Computed values

Sn2Ge3Si3 in P3m1, 8 GPa
functional: GFN1-xTB (tight binding)
volume: 22.9 Å³/atom

CuAu-ordered Ga2PAs in P-4m2, -0.5% axial strain in the [001] direction
functional: GFN1-xTB (tight binding)
volume: 23.1 Å³/atom

γ-phosphorus(V) nitride, 4 GPa
functional: PBEsol
volume: 9.0 Å³/atom
experiment: P3N5 (Imm2) at ambient pressure: volume 9.25 Å³/atom (diffraction)

4H-germanium carbide
functional: r2SCAN
volume: 11.9 Å³/atom

Sn2GeSiTe8 in P-42m
functional: PBEsol
volume: 31.2 Å³/atom

NbTaC2 (niobium tantalum carbide) in P4/mmm
functional: LDA
volume: 10.7 Å³/atom

tetragonal tungsten silicide, (100) plane strained biaxially by -1.5%
functional: rSCAN
volume: 13.2 Å³/atom
experiment: unstrained WSi2 (I4/mmm): volume 13.48 Å³/atom (diffraction)

TiVO4 (titanium vanadium oxide) in P2_1/c
functional: LDA
volume: 9.8 Å³/atom

In3Al2As5 in Cm
functional: r2SCAN
volume: 26.0 Å³/atom

Mg3Cu5O8 (magnesium copper oxide) in Pm
functional: SevenNet-0 (machine-learned potential)
volume: 11.9 Å³/atom

CuSb4AlTe8 in C2/m, +1% axial strain in the [010] direction
functional: rev-vdW-DF2
volume: 29.7 Å³/atom

MnFe3Co4 in Cm, +0.8% biaxial strain in the (001) plane
functional: PBEsol
volume: 11.0 Å³/atom

In3PAs2 in C2, C2 order with 56% unlike pairs
functional: GFN1-xTB (tight binding)
volume: 27.5 Å³/atom

In2Ga3Sb5 (indium gallium antimonide) in R3m
functional: PBEsol
volume: 31.0 Å³/atom

BaSnZr2O6 (barium tin zirconium oxide) in Pmm2
functional: r2SCAN
volume: 14.8 Å³/atom

intermetallic CoFe in Pm-3m
functional: r2SCAN
volume: 11.5 Å³/atom
experiment: volume 11.66 Å³/atom (diffraction)